First-principles data

Compound	Space group	System	Theory	Remark	Result	experimental value
La4TeS3O4	Cm	-1% biaxial strain in the (100) plane	PET-MAD-S 1.6 (machine-learned potential)	-	mean atomic volume 20 Å³ per atom	-
HfZr2GeO8	P-4m2	at 8 GPa	PET-OMAD-S+D3(BJ) (machine-learned potential)	-	mean atomic volume 10 Å³ per atom	-
trigonal PbGe₇	P3m1	-	PET-MAD-S 1.6 (machine-learned potential)	-	modulus of rigidity (Hill average) 30.13 GPa; polycrystalline Young's modulus (Hill) 76.26 GPa; C11 94.90 GPa; C12 35.10 GPa; C13 28.85 GPa; C33 113.3 GPa	-
HfVS₂Se₂	-	nanosheet	PBE	-	mean NN distance 2.487 Å; z_max − z_min of the atomic positions 3.317 Å; unit cell dimension a 3.511 Å; b 6.109 Å; mean bond length between the Hf site and its 6 nearest neighbours 2.611 Å	-
tetragonal PbGe₅	I4̄m2	-	r²SCAN	-	electronic DOS in a window of about ±0.2 eV centered on the Fermi energy 0.060 states/eV per atom	-
hexagonal PbCoEr	P6₃mc	-	PBE	-	mean atomic volume 21 Å³ per atom	-
rhombohedral MgGeN₂	R3̄m	-	PET-MAD-S 1.6 (machine-learned potential)	-	formation energy -0.5 eV/atom	-
L10 NiFe	P4/mmm	at 15 GPa	PBE	-	net magnetization 1.5 μB per atom	Fe0.5Ni0.5 (alloy, Fm-3m) at ambient pressure: saturation moment per atom = 1.65 μB (magnetisation)
monoclinic VTa₃O₁₀	Pm	-	LDA	doubtful	electron band mass 2.58 m_0	-
orthorhombic CoFeSeTe	Pmm2	(001)-plane biaxial strain: -0.75%	RPBE	-	calculated band gap 0.0 eV	-
rhombohedral Zr₂Al₄C₅	R3̄m	+1.5% biaxial strain in (0001), no Poisson relaxation	PET-MAD-S 1.6 (machine-learned potential)	-	strain energy per atom 7.783 meV/atom; average in-plane stress (tensile positive) 6.674 GPa	-
Ta3NbC2	Cm	-	SCAN	doubtful: it includes the strain energy of another functional's geometry	relative energy E_rel (reference: P2/m ordering) -0.259 meV/atom	-
orthorhombic Al₄VNbSc₂Sb₄	C222	(010)-plane biaxial strain: +1.6%	MACE-MPA-0 (machine-learned potential)	-	mean atomic volume 20 Å³ per atom	-
WTaAl4	Imma	-	MACE-MPA-0 (machine-learned potential)	-	bulk modulus K 159 GPa	-
Al2PBi	R-3m	on the lattice of Al2PSb	revPBE+D3(BJ)	-	D(EF) 0.368 states/eV per atom; average Fermi velocity 10.39 10⁵ m/s	-
monoclinic Cu₅In₃O₄	Cm	pressurized to 6 GPa	MACE-MPA-0 (machine-learned potential)	-	mean atomic volume 15 Å³ per atom	-
monoclinic Ni₂Co₂SiGe	Pm	[001] axis strained uniaxially by +1.5%	PBEsol	-	mean atomic volume 11 Å³ per atom	-
Ru3Cu	Pmm2	-	r²SCAN	-	mean atomic volume 13 Å³ per atom	-
tetragonal ZnPdMn₂	P4/mmm	-	PBE	not the ground state	net magnetization 1.9 μB per atom	-
hexagonal Ru₆MoTi	P6̄m2	-	LDA	-	electronic DOS in a window of about ±0.2 eV centered on the Fermi energy 1.257 states/eV per atom	-
trigonal GeBiSb₃Se₇	P3m1	-	HSE06@PBE	doubtful: the step to a band edge, which was taken from another method's bands, may not hold here	calculated minimum direct energy gap 0.220 eV	-
cubic AlLaO₃	-	pressurized to 6 GPa	r2SCAN+D3(BJ)	-	calculated minimum direct energy gap 4.154 eV	AlLaO3 (perovskite, R-3c) at ambient pressure: band gap = 5.6 eV
CsAgO	Cmcm	-	PBEsol	-	calculated band gap 1.4 eV	-
rhombohedral ZrAl₂BaO₆	R32	-	LDA	-	lowest q = 0 optical phonon frequency ν_opt (minus sign if imaginary) -239.0 cm⁻¹	-
orthorhombic ZnNi₄O₅	Immm	(001)-plane biaxial strain: +1%	SevenNet-0 (machine-learned potential)	-	strain energy per atom 1.617 meV/atom; average in-plane stress (tensile positive) 2.705 GPa	-
rhombohedral CoFeSi₄	R3̄m	[11̄00] axis strained uniaxially by +2.4%	PBEsol	-	unit cell dimension a 3.834 Å; lattice constant c 18.45 Å; density 4.915 g/cc; mean NN distance 2.314 Å; minimum first-shell coordination distance d_min of Fe 2.317 Å; longest Fe–neighbour distance in the first coordination sphere 2.326 Å	-
orthorhombic ZrHfCo₄Si₄	Cmmm	-	revTPSS	-	electronic DOS in a window of about ±0.2 eV centered on the Fermi energy 0.469 states/eV per atom	-
CrMoO6	P4mm	-	PBE	doubtful	lowest q = 0 optical phonon frequency ν_opt (minus sign if imaginary) -486.9 cm⁻¹	-
trigonal Sr₂SbCl	P3m1	-	PBEsol	without LO-TO splitting	ω_max(Γ) 178 cm⁻¹	-
Ge9Si	I-4m2	+2.4% shear strain between [001] and [100]	GFN1-xTB (tight binding)	-	strain energy per atom 1.757 meV/atom; shear stress τ 0.972 GPa	-
Li3Fe3PdO8	R-3m	+0.8% biaxial strain in the (0001) plane	PBEsol	doubtful: two programs disagree under PBEsol	electronic DOS in a window of about ±0.4 eV centered on the Fermi energy 0.394 states/eV per atom	-
monoclinic Zn₅Hg₃S₈	Pm	+3% strain along the [010] axis, no transverse cell relaxation	PBE	-	electron band mass 0.13 m_0	-